Relaxed structures from a DFT study of interstitial Fe in RuSi (P213)

They can include metastable forms and reference structures, such as a clean host or a free molecule. Learned potentials proposed many of the starting structures, and made any amorphous part.

A periodic cell (FeRu36Si36, charge -3, net moment 1 μB), relaxed in DD-RSH-CAM:
73
Lattice="0 -4.7051 -9.4102 -9.4102 0 4.7051 -4.7051 9.4102 0" pbc="T T T"
Ru -5.276 2.938 -7.677
Si -2.836 -2.779 -7.472
Si -5.09 -4.349 -6.68
Si -5.131 0.414 -6.694
Si -5.133 5.134 -6.698
Ru -7.532 -0.596 -6.498
Ru -2.955 -0.576 -6.474
Ru -7.607 4.158 -6.525
Ru -6.413 -3.022 -5.356
Ru -1.803 -2.934 -5.259
Ru -11.203 1.792 -5.268
Ru -6.424 1.917 -5.315
Si -4.275 -1.993 -5.128
Si -9 2.822 -5.122
Si -4.271 2.803 -5.075
Si -6.334 -0.197 -4.439
Si -11.346 -0.413 -4.297
Si -1.937 -0.425 -4.307
Si -11.339 4.248 -4.338
Si -6.612 4.278 -4.313
Ru -8.822 -4.179 -4.216
Ru -4.123 0.57 -4.154
Ru -8.862 0.69 -4.159
Ru -8.807 5.227 -4.14
Ru -4.176 5.254 -4.127
Fe -7.911 -1.519 -3.882
Ru -5.272 -1.881 -2.934
Ru -10.115 -1.841 -2.895
Ru -9.986 2.942 -2.916
Ru -5.27 2.901 -2.872
Ru -5.285 7.602 -2.928
Si -12.165 1.933 -2.779
Si -7.463 1.934 -2.754
Si -2.817 1.96 -2.788
Si -7.48 6.62 -2.768
Si -7.35 -3.079 -2.544
Si -9.8 0.361 -1.954
Si -5.152 0.346 -1.934
Si -9.774 5.114 -1.918
Si -5.114 5.1 -1.933
Ru -2.955 -0.624 -1.791
Ru -12.327 4.108 -1.779
Ru -7.613 4.118 -1.77
Ru -2.912 4.173 -1.785
Ru -7.57 -0.565 -1.66
Ru -1.925 1.724 -0.638
Ru -11.184 1.752 -0.598
Ru -6.493 1.789 -0.551
Ru -6.482 6.46 -0.578
Si -9.014 -1.963 -0.422
Si -9.005 2.745 -0.419
Si -4.287 2.735 -0.444
Ru -11.159 6.418 -0.447
Si -8.981 7.418 -0.399
Si -4.291 7.462 -0.433
Si -11.388 4.258 0.441
Si -6.631 4.273 0.422
Si -6.669 8.97 0.379
Si -6.637 -0.416 0.476
Ru -4.168 0.519 0.55
Ru -8.85 0.563 0.59
Ru -8.798 5.251 0.597
Ru -4.125 5.273 0.562
Ru -10.015 2.879 1.757
Ru -5.238 2.888 1.753
Ru -9.952 7.584 1.81
Si -7.439 1.921 1.906
Si -12.162 6.603 1.936
Si -7.443 6.648 1.922
Si -9.849 0.343 2.771
Si -9.774 5.092 2.802
Ru -12.324 8.8 2.875
Si -9.22 2.587 3.962

A periodic cell (FeRu36Si36, charge -4), relaxed in DD-RSH-CAM:
73
Lattice="0 -4.7051 -9.4102 -9.4102 0 4.7051 -4.7051 9.4102 0" pbc="T T T"
Ru -5.294 2.915 -7.64
Si -2.776 -2.719 -7.516
Si -5.103 -4.322 -6.677
Si -5.114 0.453 -6.676
Ru -7.626 -0.517 -6.558
Si -5.141 5.094 -6.615
Ru -2.932 -0.513 -6.49
Ru -7.633 4.128 -6.513
Ru -6.358 -2.904 -5.323
Ru -1.828 -2.943 -5.309
Ru -11.158 1.772 -5.271
Ru -6.485 1.792 -5.282
Si -4.237 -1.928 -5.109
Si -4.293 2.749 -5.141
Si -8.995 2.789 -5.118
Si -9.148 -1.58 -4.903
Si -11.385 -0.407 -4.289
Si -6.634 -0.412 -4.341
Si -1.941 -0.408 -4.331
Si -11.362 4.329 -4.33
Si -6.649 4.278 -4.325
Ru -4.151 5.269 -4.199
Ru -8.836 0.625 -4.099
Ru -4.128 0.57 -4.136
Ru -8.82 5.255 -4.143
Ru -8.874 -4.158 -4.043
Ru -5.252 2.937 -2.954
Ru -5.324 7.505 -2.998
Ru -5.306 -1.803 -2.928
Ru -9.99 2.957 -2.931
Si -7.497 -2.728 -2.786
Ru -9.993 -1.708 -2.788
Si -12.166 1.964 -2.79
Si -7.424 1.963 -2.769
Si -2.775 1.987 -2.8
Si -7.5 6.605 -2.767
Si -0.705 0.18 -2.059
Si -9.818 5.136 -1.954
Si -5.129 5.132 -1.982
Si -5.1 0.369 -1.94
Si -9.779 0.459 -1.881
Ru -2.892 -0.614 -1.839
Ru -7.572 -0.53 -1.761
Ru -12.344 4.127 -1.794
Ru -7.61 4.15 -1.798
Ru -2.939 4.21 -1.832
Ru -11.211 1.811 -0.597
Ru -6.425 1.826 -0.599
Ru -1.799 1.924 -0.587
Ru -11.214 6.496 -0.6
Ru -6.473 6.492 -0.579
Si -9.021 -1.933 -0.466
Si -4.209 2.752 -0.456
Si -9.015 2.807 -0.441
Si -9.024 7.495 -0.439
Si -4.294 7.499 -0.417
Si -11.384 4.337 0.345
Si -6.658 -0.388 0.423
Si -6.616 4.349 0.393
Si -6.629 9.053 0.377
Ru -8.834 5.308 0.507
Ru -4.112 5.328 0.542
Ru -4.13 0.533 0.557
Ru -8.893 0.611 0.55
Si -7.22 2.08 1.623
Ru -10.056 3.026 1.683
Ru -5.141 2.99 1.697
Ru -9.98 7.589 1.764
Si -12.179 6.6 1.924
Si -7.473 6.64 1.923
Si -9.826 5.169 2.699
Ru -12.298 8.742 2.881
Fe -8.592 1.566 3.179
